Computed values

formula & symmetry & system & method & electron affinity (EA) [eV] & expt. \\
\hline
beta-InSe & - & two-dimensional crystal, 2-layer stack & HSEsol & 4.41 & InSe (layered, R3m): electron affinity = 4.45 eV (few layers) \\
Si3C2Ge & Imm2 & (100) surface, 9.6 Å film & RPBE+D3 & 4.59 & - \\
zinc-blende GaN & F-43m & (110) face, 11.1 Å thick film & PBEsol+D3(BJ) & 4.20 & GaN (P63mc): electron affinity = 4.06 eV (approximate) \\
monoclinic ordered Ge$_{0.5}$Si$_{0.5}$O$_{2}$ & P2$_{1}$ & (100) face, 4.3 Å thick film & LDA & 4.43 & - \\